Simulation summary

1. BaPbHf2O6 in Imm2, #44: DFT (r2SCAN) (remark: without LO-TO splitting) highest zone-center phonon frequency 827 cm⁻¹
2. PbSn5Se6 in C2/m, #12, shear strain of +1.2% between the [001] and [010] directions: PET-OMat-S (machine-learned potential) (remark: without LO-TO splitting) highest zone-center phonon frequency 134 cm⁻¹
3. NbCo3Al2 in P4/mmm, #123, at 20 GPa: HSEsol (remark: without LO-TO splitting) highest zone-center phonon frequency 458 cm⁻¹
4. indium(I) selenide in P-3m1, #164, biaxially strained by -0.5% in the (11-20) plane: DFT (r2SCAN) (remark: without LO-TO splitting) highest zone-center phonon frequency 126 cm⁻¹
5. silicon ditelluride in Ibam, #72, biaxially strained by -0.75% in the (001) plane: DFT-LDA (remark: without LO-TO splitting) highest zone-center phonon frequency 397 cm⁻¹
6. chalcopyrite CuBSe2, biaxially strained by -4.5% in the (100) plane: HISS+SOC (remark: without LO-TO splitting) highest zone-center phonon frequency 675 cm⁻¹
7. Mg3Sc4Ru in P4/mmm, #123: SevenNet-l3i5 (machine-learned potential) (remark: without LO-TO splitting) highest zone-center phonon frequency 273 cm⁻¹
8. Lu3RhNi2 in P4/mmm: hybrid DFT (HSE06) (remark: without LO-TO splitting) highest zone-center phonon frequency 149 cm⁻¹
9. Cd2Al in Cmmm, #65, lattice parameters set to Zn2Al values: DFT (r2SCAN) (remark: without LO-TO splitting) highest zone-center phonon frequency 334 cm⁻¹
10. TaNbAsP in Pmm2, #25, biaxially strained by -3% in the (001) plane: SevenNet-l3i5 (machine-learned potential) (remark: without LO-TO splitting) highest zone-center phonon frequency 355 cm⁻¹
11. silicon carbide in Imm2, #44: GFN1-xTB (tight binding) (remark: without LO-TO splitting) highest zone-center phonon frequency 832 cm⁻¹ [expt.: SiC (3C (zinc blende), F-43m): highest zone-centre phonon = 797.5 cm⁻¹ (292 K, FTIR reflectance)]
12. BeHgZn3S3Te2 in Cm: MACE-MPA-0+D3(BJ) (machine-learned potential) (remark: without LO-TO splitting) highest zone-center phonon frequency 484 cm⁻¹
13. LiCN in Pnma: PET-MAD-S 1.6 (machine-learned potential) (remark: doubtful: it relaxed to a cell whose proportions differ from the given one's by over 8%; without LO-TO splitting) highest zone-center phonon frequency 2135 cm⁻¹
14. Al3BN2P2 in P-4m2, #115: DFT (r2SCAN) (remark: without LO-TO splitting) highest zone-center phonon frequency 730 cm⁻¹
15. Zr5Co in P4/mmm, #123, lattice parameters set to Ti5Co values: PET-OMat-S (machine-learned potential) (remark: without LO-TO splitting) highest zone-center phonon frequency 300 cm⁻¹
16. BaZn3O4 in Cmmm: MACE-MPA-0 (machine-learned potential) (remark: without LO-TO splitting) highest zone-center phonon frequency 565 cm⁻¹